We ran PET-OMat-S (machine-learned potential) on C2SiTi [P3m1, No. 156] and found that its formation energy is -0.1 eV per atom.
When BaHf2O6Pb [P4/mmm, No. 123] (+5.4% shear strain between [100] and [001]) is calculated with HSE06@PBE, the calculated band gap is 4.7 eV.
We ran LDA on C2Mo2NbTa [P3m1, No. 156] (P3m1 order with 20% unlike pairs) and found that its density of states within about 0.4 eV of the Fermi level is 0.407 states/eV per atom and its energy relative to the P3m1 order with 40% unlike pairs is 19.06 meV/atom.
When MoS4W [P-6m2, No. 187] is calculated with PBE+D3(BJ), the lattice constant a is 3.151 Å, the lattice constant c is 12.10 Å, the density is 6.512 g/cm³, the mean distance to the nearest neighbour is 2.403 Å, the shortest distance from S to its first shell of neighbours is 2.399 Å and the longest distance from S to its first shell of neighbours is 2.407 Å.
When CuO2Pb [P4mm, No. 99] is calculated with vdW-DF-cx (remark: doubtful: it relaxed to a cell whose proportions differ from the given one's by over 8%), the volume is 14 Å³ per atom.
When GeIn2MgO6 [R3, No. 146] (on the lattice of CdIn2GeO6) is calculated with GGA-PBEsol, the calculated smallest direct gap is 1.544 eV.
When titanium(II) sulfide [P-6m2, No. 187] (-1% uniaxial strain along [0001]) is calculated with GGA-PBE, the mean Fermi velocity is 2.174 10⁵ m/s, the energy relative to the unstrained cell is 1.543 meV/atom and the uniaxial stress, positive in tension is -2.783 GPa.
When cubic perovskite PbSnO3 [Pm-3m] is calculated with SCAN, the volume is 14 Å³ per atom. As measured, PbSnO3 (Fd-3m) has a volume of 15.39 Å³/atom (diffraction).
When stannous oxide [P63mc, No. 186] is calculated with LDA, the formation energy is -0.9 eV per atom. Measurements on SnO (P4/nmm) find a formation enthalpy of -68.4 kcal/mol (single crystal, 298 K).
We ran GGA-PBEsol on MgB2ZrO6 [R-3] (-0.75% biaxial strain in the (0001) plane) and found that its volume is 10 Å³ per atom.
We ran MS2 on GeSn [F-43m, No. 216] and found that its density of states within about 0.2 eV of the Fermi level is 0.019 states/eV per atom.
When SiC [P3m1] is calculated with GGA-PBE, the energy relative to the P63mc structure is 0.97 meV/atom.
We ran GGA-PBEsol on Al3N4Sc [P3m1, No. 156] and found that its static dielectric constant is 10. Measurements on Al0.75Sc0.25N (wurtzite, P63mc) find a static permittivity of 12.5 (film, along c, impedance spectroscopy).
When Fe2Mn [P-3m1, No. 164] (+1.5% biaxial strain in the (0001) plane, other dimensions held) is calculated with LDA, the magnetic moment is 1.7 μB per atom.
We ran GGA-PBEsol on CaO9Pb2Ti3 [P4mm, No. 99] and found that its lattice constant a is 3.861 Å, its lattice constant c is 12.28 Å, its density is 6.734 g/cm³ and its mean distance to the nearest neighbour is 1.997 Å.
When CoRuSi4 [P4/mmm, No. 123] is calculated with GGA-PBE, the volume is 14 Å³ per atom.
When AgAl6AuLa2 [P4mm, No. 99] (+1% uniaxial strain along [010]) is calculated with GGA-PBEsol, the lattice constant a is 4.358 Å, the lattice constant c is 10.90 Å, the density is 5.974 g/cm³, the mean distance to the nearest neighbour is 2.669 Å, the shortest distance from Al to its first shell of neighbours is 2.489 Å and the longest distance from Al to its first shell of neighbours is 2.707 Å.
We ran GGA-PBEsol on MoSe2TaTe2 [P3m1, No. 156] (+2.4% biaxial strain in the (0001) plane) and found that its density of states within about 0.2 eV of the Fermi level is 0.526 states/eV per atom.
When CdO6Sn2Zn3 [Pmm2, No. 25] (at 6 GPa) is calculated with revPBE+D3(BJ), the volume is 12 Å³ per atom.
When MoS2Se2V [P3m1, No. 156] is calculated with LAK, the calculated band gap is 0.0 eV.
We ran GGA-PBEsol on Ti4Cu5Ni [P4/mmm] and found that its density of states within about 0.2 eV of the Fermi level is 0.994 states/eV per atom and its spin polarisation near the Fermi level is 7.60 %.
We ran SCAN on NbMoGe2Si2 [Pm] (+1.5% biaxial strain in the (001) plane) and found that its calculated band gap is 0.0 eV.
We ran GGA-PBE on SiSn [P63mc, No. 186] (-1% uniaxial strain along [1-100]) and found that its volume is 28 Å³ per atom.
When rocksalt boron nitride is calculated with GW (G0W0 from PBE), the calculated band gap is 1.5 eV. In experiments on BN (hexagonal, P63/mmc), the band gap is 6.5 eV (approximate value).